First-principles data

compound	space group	system	method	remark	result	measured
Pb3CdSe4	No. 139	8 GPa	DFT-r2SCAN	-	volume per atom 24.9 Å^3/atom	-
Cr3VAl4	No. 123	-	DFT-r2SCAN	-	theoretical bandgap energy 0.00 eV	-
Au6InSb	No. 25	-3% uniaxial deformation along [100]	PET-MAD-S 1.6 (machine-learned potential)	doubtful: it relaxed to a cell whose proportions differ from the given one's by over 8%	ΔE vs. the undeformed cell 1.848 meV/atom; uniaxial tensile stress (negative in compression) -0.998 GPa	-
ScTi4Mg5	No. 123	-	MS0	doubtful: it includes the strain energy of another functional's geometry	ΔHf 0.14 eV per atom	-
HfTiS4	No. 82	-	DFT-PBEsol	-	lowest zone-centre optic mode frequency (negative when imaginary) 75.86 cm^-1; average high-frequency dielectric constant 6.340; long-wavelength index of refraction (isotropic average) 2.518; birefringence (ne − no) 0.137	-
TiCoNiAl	No. 93	-	PET-OMat-S (machine-learned potential)	-	ΔHf -0.51 eV per atom	-
Hf2CN	No. 141	-	r2SCAN-L	-	volume per atom 12.0 Å^3/atom	-
Hf4MoN4	No. 87	-	DFT-r2SCAN	-	second-order elastic constant C33 561.4 GPa; second-order elastic constant C44 140.3 GPa; νH 0.247; isotropic aggregate VP 5.988 km s⁻¹; speed of sound (shear waves, polycrystal) 3.470 km s⁻¹; Debye temperature from elastic constants 496.3 K	-
C4H10N4Se2	No. 14	-	rVV10	-	volume per atom 10.5 Å^3/atom	-
Sr2IrO4 (distrontium iridium tetroxide)	No. 123	biaxially strained by -3% in the (100) plane, cell otherwise fixed	DFT-PBEsol	-	net magnetization 0.00 Bohr magnetons per atom	unstrained Sr2IrO4 (I41/acd): saturation moment per atom 0.02 μB (weak ferromagnetic moment from spin canting, approximate)
UCoAl4	No. 189	+3% uniaxial deformation along [0001]	DFT-PBEsol	-	volume per atom 16.2 Å^3/atom	unstrained UCoAl4 (P-62m): volume 16.61 Å³/atom (293 K, diffraction)
C5H6N2S5	No. 2	-	PBEsol+D3	doubtful: it includes the strain energy of another functional's geometry	ΔHf -0.10 eV per atom	-
In2Bi3Sb	P-6m2	-3% uniaxial strain along [0001]	DFT-r2SCAN	doubtful: the k-mesh, or the interpolation on it, may be too coarse	unit-cell edge length a 5.729 Å; lattice constant c 6.309 Å; density 9.058 g cm⁻³; mean nearest-neighbour (NN) spacing 3.145 Å; min. Bi–1NN distance 3.155 Å; first-shell Bi bond distance (max.) 3.671 Å	-
scheelite lutetium niobate	No. 88	ε_biax = +1.6% in the (001) plane	DFT-HSE06	-	me* 2.10 mₑ	-
Ag5Cu	P4/mmm	-	DFT (LDA)	-	DOS within ~0.2 eV of EF 0.271 states/eV per atom	-
Pb2CdSnTe4	Cccm	-	DFT-PBEsol	doubtful: it relaxed to a cell whose proportions differ from the given one's by over 8%	DOS within ~0.4 eV of EF 0.133 states/eV per atom; energy relative to the ordered I4/mmm structure -11.57 meV/atom	-